Simulation summary

## monoclinic ordered AlP₀.₆₂₅Sb₀.₃₇₅ in Pm, ε_biax = +1.5% in the (010) plane
HSE06 hybrid DFT results
calculated lowest direct band-gap energy E_dir: 1.120 eV
energy relative to the unstrained structure: 5.046 meV per atom
avg. in-plane stress (+ = tension): 2.276 GPa

## rhombohedral FeCo₄ in R3̄m, fixed IrCo₄ cell
GGA-PBEsol results
net spin moment: 1.85 μB/atom
measured: unstrained Fe0.2Co0.8 (alloy): saturation moment per atom = 1.95 μB

## tetragonal Pd₄Mg₃Al in I4/mmm
HISS+SOC results
electronic DOS in a window of about ±0.2 eV centered on the Fermi energy: 0.303 states/eV per atom

## ScN in R3m
MACE-MPA-0 (machine-learned potential) results
cell volume per atom: 14.6 Å³ per atom
measured: ScN (Fm-3m): volume = 10.94 Å³/atom (diffraction)